Computed values

Task: estimate the r2SCAN result for rhombohedral LaNiCuGa (R3m) (+1.5% [1-100] uniaxial strain) (remark: without LO-TO splitting).
Answer: highest-frequency Γ mode without LO–TO splitting 230 1/cm

Q: What does PET-OMat-S (machine-learned potential) give for beta-gallium mononitride (+1.5% [111] uniaxial strain)?
A: The average volume per atom is 11.9 Å³ per atom.
As measured, unstrained GaN (P63mc) has a volume of 11.52 Å³/atom (diffraction).